LDA gives a hexagonal AlVC$_2$(10$\bar{1}$0) slab (P6$_3$mc) (11.4 Å film) (remark: doubtful: it includes the strain energy of another functional's geometry) a surface energy σ of 2.1 J/m².
r²SCAN predicts that a hexagonal niobium diboride(10$\bar{1}$1) slab (12.5 Å film) has a workfunction of 4.3 eV. Experimentally, NbB2 (P6/mmm) has a work function of 3.65 eV (probably effective work function, type uncertain, thermionic emission).
rSCAN gives F$_{O}$ (next to 1 Si and 2 Ti) in orthorhombic titanium orthosilicate (TiSiO$_4$) (Cmmm) (25% F) (remark: doubtful) a computed width of the largest electronic gap close to E$_F$ of 1.721 eV.
PBE gives the (10-10) surface of YAgPb (P-62m) (6.5 Å film) an average nearest-neighbor distance ⟨d$_{NN}$⟩ of 2.987 Å, a geometric slab thickness excluding atomic radii of 5.019 Å and a minimum atomic pair distance r$_{min}$ of 2.913 Å.
LDA gives an alpha-germanium telluride(11$\bar{2}$0) slab (16.6 Å film) (remark: doubtful: it includes the strain energy of another functional's geometry) a surface energy σ of 0.4 J/m².
revTPSS gives trigonal tellurium (P3$_1$21) (remark: doubtful: the gap is so narrow that the bands may be crossed or inverted) a computed minimum direct band gap of 0.061 eV. Experimentally, it has a band gap of 0.33 eV.
LDA predicts that a neutral Cu vacancy in Cu3Sn (P63/mmc) (24-atom cell) has a N(E) within ~0.4 eV of E$_F$ of 0.284 states/eV per atom.
LDA predicts that a (100)-oriented film of Mn$_2$Fe$_3$ (about 10 Å thick ({211} on the underlying cubic axes), with Cr for the outermost Mn) (remark: doubtful) has a workfunction of 4.5 eV.
HSE06@PBE gives a neutral F vacancy in cubic BaF2 (Fm-3m) (24-atom cell) (remark: doubtful) a total magnetization of the cell of 1 μ_B.
EAM (force field) gives L1₁-ordered PtCu a volume per atom of 13 Å3/atom.
PBEsol gives monoclinic Hf$_5$ZrN$_6$ (C2/m) a formation enthalpy of -2.0 eV per atom.
PBE+D3 gives a (110) slab of indium antimonide (InSb) (7.0 Å film) a valence band maximum below the vacuum level of 4.6 eV. When it is measured, the ionisation energy is 4.77 eV (single crystal, (110) face, photoelectric threshold).